Calculated properties

r²SCAN gives monoclinic GaBiO4 (space group P2/c, no. 13) a cell volume per atom of 11.5 Å³ per atom.
r²SCAN gives tetragonal Nd4PbTe3 (space group I4/mmm, no. 139) a cell volume per atom of 32.7 Å³ per atom.
OFR2 gives gupeiite (Fe3Si) a cell volume per atom of 10.6 Å³ per atom. Measurements on it find a volume of 11.34 Å³/atom (diffraction).
r²SCAN gives rhombohedral Al3Co4Ge (space group R-3m, no. 166) a cell volume per atom of 11.5 Å³ per atom.
r²SCAN+rVV10 predicts that monoclinic CsPO3 (space group P2_1/c, no. 14) has a cell volume per atom of 18.0 Å³ per atom.
r²SCAN gives monoclinic Al3PdSr2 (space group Cm, no. 8) a cell volume per atom of 25.2 Å³ per atom.
HSE06+D3 predicts that SbSe2 (space group C2/m) has a cell volume per atom of 25.1 Å³ per atom.
r²SCAN predicts that triclinic SnAlCa2Si2O9F (space group P1, no. 1) has a cell volume per atom of 11.6 Å³ per atom.
r²SCAN predicts that hexagonal CsCaCO3F (space group P-62m, no. 189) has a cell volume per atom of 16.2 Å³ per atom. In experiments on it, the volume is 16.19 Å³/atom (293 K, diffraction).
r²SCAN predicts that hexagonal Au2Th (space group P6/mmm, no. 191) has a cell volume per atom of 22.7 Å³ per atom. When Au2Th (P6/mmm) is measured, the volume is 22.25 Å³/atom (diffraction).
r²SCAN gives trigonal Hf36P (space group P-3m1, no. 164) (no spin) a cell volume per atom of 22.3 Å³ per atom.
r²SCAN gives orthorhombic SnPd2 (space group Pnma, no. 62) (no spin) a cell volume per atom of 17.1 Å³ per atom.